Calculated properties

optB88-vdW run on rock-salt RbCl [Fm-3m] (remark: without LO-TO splitting) finished: highest-frequency Γ mode without LO–TO splitting = 126 1/cm [measured: RbCl (Fm-3m): highest zone-centre phonon 118 cm⁻¹ (film, far-infrared transmission)]
r2SCAN+D3 run on rhombohedral Sb2Te3 [R-3m] (remark: without LO-TO splitting) finished: highest-frequency Γ mode without LO–TO splitting = 173 1/cm [measured: highest zone-centre phonon 165.3 cm⁻¹ (rhombohedral layered tetradymite type, single crystal, 300 K, Raman spectroscopy)]
r2SCANh run on Li2ZrF6 [P-31m] (remark: without LO-TO splitting) finished: highest-frequency Γ mode without LO–TO splitting = 585 1/cm
r2SCAN+rVV10, harmonic run on 2H-WSe2 [P63/mmc] (remark: without LO-TO splitting) finished: highest-frequency Γ mode without LO–TO splitting = 310 1/cm [measured: highest zone-centre phonon 310 cm⁻¹ (resonant Raman scattering)]
optB88-vdW run on rock-salt BaSe [Fm-3m] (remark: without LO-TO splitting) finished: highest-frequency Γ mode without LO–TO splitting = 108 1/cm [measured: highest zone-centre phonon 100 cm⁻¹ (infrared reflection TO mode)]
revPBE run on scheelite-type BaWO4 [I41/a] (remark: without LO-TO splitting) finished: highest-frequency Γ mode without LO–TO splitting = 897 1/cm [measured: highest zone-centre phonon 926 cm⁻¹ (scheelite, single crystal, 300 K, Raman scattering)]
vdW-DF2 run on tetragonal NdVO4 (remark: without LO-TO splitting) finished: highest-frequency Γ mode without LO–TO splitting = 835 1/cm [measured: highest zone-centre phonon 871 cm⁻¹ (zircon, single crystal, 298 K, A1g, highest Raman-active mode)]
revPBE+D3 run on BaMnO3 [P63mc] (remark: without LO-TO splitting) finished: highest-frequency Γ mode without LO–TO splitting = 648 1/cm [measured: highest zone-centre phonon 660 cm⁻¹ (single crystal, 295 K, Raman)]
optB88-vdW run on beta-K2SO4 (remark: without LO-TO splitting) finished: highest-frequency Γ mode without LO–TO splitting = 1106 1/cm [measured: highest zone-centre phonon 1146 cm⁻¹ (powder, Raman)]
vdW-DF2 run on Ti3GeC2 [P63/mmc] (remark: without LO-TO splitting) finished: highest-frequency Γ mode without LO–TO splitting = 612 1/cm [measured: highest zone-centre phonon 664 cm⁻¹ (highest Raman-active mode, A1g, Raman spectroscopy)]
optB88-vdW run on rhombohedral Cs4PbBr6 (remark: without LO-TO splitting) finished: highest-frequency Γ mode without LO–TO splitting = 122 1/cm [measured: Cs4PbBr6 (R-3c): highest zone-centre phonon 126 cm⁻¹ (film, Raman spectroscopy)]
B3LYP run on rock salt EuSe [Fm-3m] (remark: without LO-TO splitting) finished: highest-frequency Γ mode without LO–TO splitting = 110 1/cm [measured: zone-centre TO phonon 127.8 cm⁻¹ (cubic, 300 K, IR measurement)]